Computed values

HSEsol gives the (11-20) trigonal LiCrPBr surface [P3m1] (7.0-Å-thick slab) a magnetization M of 0.8 Bohr magnetons per atom.

DFT-PBEsol predicts that orthorhombic MnCoPtNi [Pmm2] has a magnetization M of 1.5 Bohr magnetons per atom.

DFT-PBE predicts that the (100) orthorhombic ZrCoH3 surface [Cmcm] (3.5-Å-thick slab) has a magnetization M of 0.3 Bohr magnetons per atom.

DFT (r2SCAN) predicts that the (111) L12 Pt3Fe surface [Pm-3m] (6.7-Å-thick slab) (remark: not the ground state) has a magnetization M of 1.1 Bohr magnetons per atom.

DFT-PBE gives trigonal Co3Ag3Cu3InPd2 [P3m1] a magnetization M of 0.4 Bohr magnetons per atom.

DFT-PBE gives the (110) monoclinic K2MgMnF6 surface [C2/m] (6.2-Å-thick slab) a magnetization M of 0.5 Bohr magnetons per atom.

rev-vdW-DF2 gives cubic CoNi [Fd-3m] a magnetization M of 1.1 Bohr magnetons per atom. Measurements on CoNi (Fm-3m) find a saturation moment per atom of 1.2 μB (extrapolated to 0 K and infinite field, magnetic induction).

DFT (r2SCAN) gives tetrataenite (NiFe) a magnetization M of 1.7 Bohr magnetons per atom. Measurements on NiFe (alloy, Fm-3m) find a saturation moment per atom of 1.64 μB (magnetic induction).

DFT-PBE gives cubic MnFeIn4O8 [F-43m] (remark: not the ground state) a magnetization M of 0.7 Bohr magnetons per atom.

DFT-PBE predicts that trigonal MnNiTe2 [P-3m1] has a magnetization M of 0.8 Bohr magnetons per atom.

hybrid DFT (HSE06) gives V2TaNbO8 [C222] a magnetization M of 0.3 Bohr magnetons per atom.

DFT-PBE gives rhombohedral BiFeO3 [R3c] (remark: not the ground state) a magnetization M of 0.7 Bohr magnetons per atom. As measured, BiFeO3 (perovskite) has a saturation moment per atom of 0.01 μB (in a saturating field, 5 K, weak ferromagnetism of canted antiferromagnet, epitaxial film, SQUID magnetometry).